Simulation summary

Compound, Symmetry, System, Theory, Mean atomic volume [Å^3/atom], expt.
Cs3Au3As2, R-3m, -, r2SCAN+rVV10, 32.3, -
Pr5GeSi2, I4/mcm, -, DFT-PBEsol, 26.2, -
zinc tetraphosphide (ZnP4), P41212, -, r2SCAN+rVV10, 18.1, -
monazite-type calcium selenate, -, -, r2SCAN+rVV10, 12.9, -
Sc2SbTe, R-3m, -, DFT-r2SCAN, 25.6, -
Nb12O29, C2/m, -, DFT-HSE06, 13.9, volume 13.96 Å³/atom (diffraction)
Pr2HgO2, I4/mmm, -, DFT-r2SCAN, 21.6, -
La5Te4Br, R-3m, -, r2SCAN+rVV10, 32.6, -
Ca2ZnP2, Cmc21, -, r2SCAN+rVV10, 21.7, -
Ba4Sn2Bi5, I4/mmm, -, r2SCAN+rVV10, 41.0, -
rock-salt silver fluoride, Fm-3m, spin-restricted, DFT-r2SCAN, 14.9, AgF (Fm-3m): volume 14.89 Å³/atom (diffraction)
Dy3Cu3Sb4, I-43d, -, DFT-r2SCAN, 21.7, -
TbCoGa5, P4/mmm, -, DFT-r2SCAN, 16.9, -
Hf5TiC5, C2/m, -, DFT-r2SCAN, 13.2, -
ZnBe2S3, Fdd2, -, r2SCAN+rVV10, 15.9, -
CrSnAsO6, P42nm, -, r2SCAN+U, 10.3, -